crystal  space group  functional  V/N [Å³/atom]  expt.
Ni3ZnGaGe  P-6m2  r²SCAN  13.8  -
LaBr4O2(ClO2)  Pc  r²SCAN+rVV10  19.9  -
CsAgMgTe2  I-4m2  r²SCAN+rVV10  32.9  -
TaMo4  I4/mmm  r²SCAN  16.1  -
ordered Rb0.5K0.5Te  P6_3/mmc  r²SCAN+rVV10  43.7  -
Cs2GeF6 (caesium hexafluorogermanate)  P-3m1  r²SCAN  18.1  Cs2GeF6 (Fm-3m): volume 20.18 Å³/atom (diffraction)
Hg2Nb2O6Se  Fd-3m  r²SCAN  14.5  -
Sc3Hf2Se6  C2/m  r²SCAN+rVV10  21.3  -
GeSbS2I  P21/m  r²SCAN+rVV10  27.1  -
Nd2UO6  Immm  r²SCAN  13.6  -
Pd3In  P63/mmc  r²SCAN  16.0  -
Ni4Sn3P9  R3  r²SCAN  16.8  -
BaPdAs2  Cmcm  r²SCAN  23.6  -
NaC4N3  P-1  r²SCAN  15.5  -
PbAs  Fm-3m  r²SCAN  26.3  -
Li2SO4 (dilithium sulfate)  P6_3/m  r²SCAN+rVV10  12.2  Li2SO4 (P21/c): volume 11.70 Å³/atom (diffraction)